DFT results

Q: What does r2SCAN give for Pt2Si (space group I4/mmm) (uniaxial strain ε = +2.25% along [100])?
A: The volume is 15.5 Å^3/atom.
Measurements on unstrained Pt2Si (I4/mmm) find a volume of 15.49 Å³/atom (diffraction).

Q: What does LDA give for RhAg3Sc4 (space group Im-3m)?
A: The volume is 17.8 Å^3/atom.